DFT results

Within PBE+D3(BJ), a 2D form of β-GaS (3-layer stack) is found to have a cleavage energy of 0.29 J/m2.

Within PBE, the As_Si defect in tetragonal CaPd2Si2 [I4/mmm] (1 out of 10) is found to have a near-Fermi-level density of states (DOS, window half-width ≈ 0.4 eV) of 0.498 states/eV per atom.

Within Stillinger-Weber (force field), trigonal ZnHg3S2Te2 [P3m1] is found to have an elastic constant C44 of 18.50 GPa and a highest zone-center phonon frequency of the computed cell of 396.2 cm^-1.

Within PBEsol, the (10-10) surface plane of hexagonal SiC [P63/mmc] (4.9 Å thick film) is found to have a specific surface energy of 2.90 J/m2. As measured, SiC (hexagonal, P63mc) has a mean surface energy of 3 J/m².

The O_C defect in rhombohedral Ti2CN [R-3m] (1 out of 7) was studied in PBEsol, where its substitution energy E_sub equals -3.79 eV.

Within LAK, rhombohedral HgIn [R-3m] is found to have a near-Fermi-level density of states (DOS, window half-width ≈ 0.4 eV) of 0.421 states/eV per atom.

AgS [C2/c] was studied in PBEsol, where its length of lattice vector a equals 6.054 angstrom, its unit cell dimension b equals 4.228 angstrom, its unit-cell edge length c equals 6.200 angstrom, its mass per unit volume equals 6.114 g/cm^3, its mean nearest-neighbour (NN) spacing equals 2.412 angstrom and its β angle of the conventional unit cell equals 106.7 °.

tetragonal Ga2PSb [P-4m2] was studied in PBE, where its length of lattice vector a equals 4.140 angstrom and its unit-cell edge length c equals 5.881 angstrom.

Within WC, the H_i^× defect in monoclinic PbGeO3 [C2/m] (30-atom supercell, referenced to the pure elements) (remark: doubtful: it includes the strain energy of another functional's geometry) is found to have an energy of formation of -0.01 eV.

rhombohedral NaLiTa2O6 [R3] was studied in PBEsol, where its B_0 equals 121 GPa.

Within SCAN, the (11-20) surface of anti-CdCl2-type Cs2O [R-3m] (10.3 Å film) is found to have a conduction band minimum below the vacuum level of 1.13 eV. In the lab, Cs2O (R-3m) shows an electron affinity of 0.6 eV.

The v_O^× defect in cubic CsAlO2 [Fd-3m] (supercell size: 32 atoms) was studied in PBE, where its average displacement of first-nearest-neighbor atoms away from the defect site equals -0.107 angstrom and its max. displacement of host atoms equals 0.107 angstrom.

Within rVV10, rhombohedral GeBi2Te4 [R3m] is found to have a length of lattice vector a of 4.422 angstrom, a unit-cell edge length c of 42.33 angstrom, a mass per unit volume of 6.957 g/cm^3, a mean nearest-neighbour (NN) spacing of 3.076 angstrom and a mean interlayer spacing ⟨d⟩ of 14.11 angstrom. Experimentally, GeBi2Te4 (hexagonal, R-3m) has a density of 7.54 g/cm³.

tetragonal BaCaZr2O6 [I-42m] was studied in PBEsol, where its atomic volume equals 13.7 A^3/atom.

The (11-20) surface of Nb2C [P-3m1] (4.7 Å film) was studied in PBE, where its near-Fermi-level density of states (DOS, window half-width ≈ 0.2 eV) equals 0.873 states/eV per atom.

The (100) surface plane of monoclinic MoP2 [C2/m] (7.4 Å thick film) was studied in r2SCAN, where its electron work function equals 4.72 eV.

tetragonal SrRuO3 [I4/mcm] was studied in PBEsol (remark: doubtful: it includes the strain energy of another functional's geometry), where its formation energy equals -2.01 eV/atom.

Within HSE06@PBE, a 2D form of hexagonal In2SeS [P63mc] (3-layer stack) is found to have a theoretical minimum direct band gap of 1.630 eV.

Within PBE+D3(BJ), a 2D form of trigonal CoSO [P3m1] (thickness 1 layer) is found to have a cleavage energy of 0.60 J/m2.

PtO [P42/mmc] was studied in PBEsol, where its length of lattice vector a equals 3.101 angstrom, its unit-cell edge length c equals 5.266 angstrom, its mass per unit volume equals 13.84 g/cm^3, its mean nearest-neighbour (NN) spacing equals 2.034 angstrom and its minimum distance between any two atoms equals 2.034 angstrom. Experimentally, PtO (P42/mmc) has a = 3.04, c = 5.34 Å (tetragonal) and a density of 14.1 g/cm³ (tetragonal, 298 K).

w-AlN was studied in MACE-MPA-0 (machine-learned potential), where its atomic volume equals 10.7 A^3/atom. When AlN (P63mc) is measured, the volume is 10.43 Å³/atom (diffraction).

Within PBE, the (100) surface plane of orthorhombic TaNbN2 [Imm2] (8.9 Å thick film) is found to have a near-Fermi-level density of states (DOS, window half-width ≈ 0.2 eV) of 0.499 states/eV per atom.

The (11-20) surface plane of rhombohedral SnSi3 [R3m] (12.2 Å slab, dangling bonds saturated with H) was studied in HSE06, where its theoretical E_g equals 1.50 eV.

Within EAM (force field), the (100) surface plane of η2-AlCu (15.7 Å thick film) is found to have a specific surface energy of 1.60 J/m2.